First-principles data

Compound & Symmetry & System & Method & Remark & Result & experimental value \\
\hline
KAuS & Cmcm, orthorhombic & uniaxial ε_[001] = -2.4%, ε⊥ = 0 & PBEsol & - & average nearest-neighbor distance ⟨dNN⟩ 2.603 angstrom; shortest K–neighbor distance in the first coordination shell 3.200 angstrom; maximum first-shell bond length around potassium 3.785 angstrom & - \\
ordered PbS0.5Se0.5 & - & sheet, in-plane uniaxial ε = +2%, ⊥ shortest lattice translation, other dimensions kept constant & PET-OMat-S (machine-learned potential) & - & lowest ω_opt(Γ) (< 0 if imaginary) 37.35 cm^-1 & - \\
In3AlP4 & P-43m & +2.4% biaxial strain in the (001) plane, other dimensions held & GW (G0W0@PBEsol) & - & calculated smallest valence-to-conduction band gap at the same k-point 1.308 eV & In3AlP4 (alloy, P63mc): band gap 2.05 eV (nanostructure, 300 K, cathodoluminescence) \\
ordered Ba0.5Ca0.5NbO3 & P4/mmm, tetragonal & - & PBEsol & - & length of lattice vector a 4.029 angstrom; c 8.047 angstrom; ρ 5.838 g cm⁻³; average nearest-neighbor distance ⟨dNN⟩ 2.166 angstrom; shortest Ca–neighbor distance in the first coordination shell 2.790 angstrom; maximum first-shell bond length around calcium 2.849 angstrom & - \\
InNaO & P4/mmm & +2.25% biaxial strain in the (110) plane & PBEsol & - & ε⊥ (normal to the (110) plane) -1.248 % & - \\
ScCuTe2 & P3m1, trigonal & +2% strain applied along the [11-20] axis & PET-OMat-S+D3(BJ) (machine-learned potential) & without LO-TO splitting & highest phonon wavenumber at q = 0 (without LO–TO splitting) 232 cm^-1 & - \\
Co2IrNiAs2 & P-62m, hexagonal & - & PET-OMat-S (machine-learned potential) & - & elastic stiffness coefficient c11 225.8 GPa; elastic stiffness coefficient c12 219.2 GPa; elastic stiffness coefficient c13 145.6 GPa; elastic stiffness coefficient c33 174.9 GPa; elastic stiffness coefficient c44 -13.58 GPa & - \\
La2RuAlO6 & P4/mmm, tetragonal & - & PBEsol & - & E_f -2.71 eV atom⁻¹ & - \\
Na3ScF2Br4 & I4/mmm, tetragonal & - & PBE & - & E_f -2.14 eV atom⁻¹ & - \\
BaPt2Se3 & P41212 & - & PBE & - & volume 27.9 Å^3/atom & - \\
TiSn3S4Te4 & C2/m, monoclinic & - & r2SCAN & - & length of lattice vector a 12.83 angstrom; lattice constant b 8.563 angstrom; c 7.312 angstrom; ρ 5.169 g cm⁻³; average nearest-neighbor distance ⟨dNN⟩ 2.646 angstrom; angle β between the conventional lattice vectors a and c 123.5 ° & - \\
sodium fluoride (NaF) & F-43m, cubic & - & LDA & - & K0 42 GPa & NaF (NaCl structure, Fm-3m): bulk modulus 46.5 GPa (298 K, adiabatic) \\
Au6CSi2 & P-62m, hexagonal & P = 12 GPa & PBEsol & - & length of lattice vector a 7.415 angstrom; c 2.774 angstrom; ρ 15.71 g cm⁻³; average nearest-neighbor distance ⟨dNN⟩ 2.445 angstrom; shortest C–neighbor distance in the first coordination shell 2.243 angstrom; maximum first-shell bond length around carbon 2.243 angstrom & - \\
ordered Mg0.5Hg0.5Te & R3m, rhombohedral & - & SevenNet-l3i5 (machine-learned potential) & without LO-TO splitting & highest phonon wavenumber at q = 0 (without LO–TO splitting) 227 cm^-1 & - \\
ordered Sn0.2Si0.8C & I-4m2, tetragonal & +1.12% shear, axes [110] and [001] & PBE & - & average nearest-neighbor distance ⟨dNN⟩ 1.930 angstrom; shortest Sn–neighbor distance in the first coordination shell 2.131 angstrom; maximum first-shell bond length around tin 2.140 angstrom & - \\
wurtzite zinc monoselenide & P6_3mc, hexagonal & (10-10)-plane biaxial strain: +1.2% & HSE06@PBE & - & calculated smallest valence-to-conduction band gap at the same k-point 2.006 eV & unstrained ZnSe (wurtzite, P63mc): band gap 2.83 eV \\